BKS (force field) predicts that SiO2 (space group I41/amd) (-0.5% uniaxial strain along [100]) has a strain energy of 0.202 meV per atom and a tension-positive uniaxial stress of -0.638 GPa.

DFT-r2SCAN predicts that Ge7Si2C (space group R3m) (at 6 GPa) has a cell length a of 3.749 Å, a c of 46.35 Å, a density of 5.091 g cm⁻³, a mean nearest-neighbour distance of 2.254 Å, a smallest first-neighbour distance of germanium of 1.983 Å and a d_max from Ge to its first coordination shell of 2.383 Å.

DFT-r2SCAN gives RbScSSe (space group R3m) (on the lattice of KScSSe) a single-crystal elastic constant C33 of 112.0 GPa, a single-crystal elastic constant C44 of 42.19 GPa, a Voigt-Reuss-Hill Poisson ratio ν_VRH of 0.265, a speed of sound (longitudinal, polycrystalline) of 5.156 km/s, a transverse elastic wave velocity in the polycrystal of 2.915 km/s and a Debye temperature Θ_D from the average sound velocity of 332.0 K.

DFT-PBEsol predicts that CoNbO3 (space group R-3) (remark: not the ground state) has a density of 6.274 g cm⁻³, a mean nearest-neighbour distance of 1.983 Å, a cell length a of 5.201 Å, a c of 13.55 Å and a mean distance between the cobalt site and the 3 closest atoms of 2.062 Å.

DFT-r2SCAN predicts that Zn3STe2 (space group C222) (P2 order) has a configurational energy (C222 ordering taken as zero) of 0.008 meV per atom.

DFT (LDA) gives Cd3HgS2Te2 (space group Pm) an E_form of -0.40 eV/atom.

DFT-PBEsol gives Cu3AgHf2S4Se2 (space group P1) a mean atomic volume of 20.9 A^3/atom.

DFT-PBEsol gives Sn3Si (space group Pmma) a mean atomic volume of 30.7 A^3/atom.

MACE-MPA-0 (machine-learned potential) predicts that Fe3PdTe8 (space group C2/m) has a mean atomic volume of 24.9 A^3/atom.

PBE+U gives melilite-type Sr2CoGe2O7 a cell length a of 8.262 Å and a c of 5.400 Å. In the lab, Sr2CoGe2O7 (P-421m) shows a = 8.162, c = 5.31 Å (2.5 K, powder neutron diffraction).

HISS gives TaGe2 (space group Pnma) (+0.5% uniaxial strain along [100]) a density of states N(E) averaged over approximately E_F ± 0.4 eV of 0.340 states/eV per atom.

DFT-r2SCAN predicts that SrAuIn (space group Pnma) has an E_form of -0.75 eV/atom.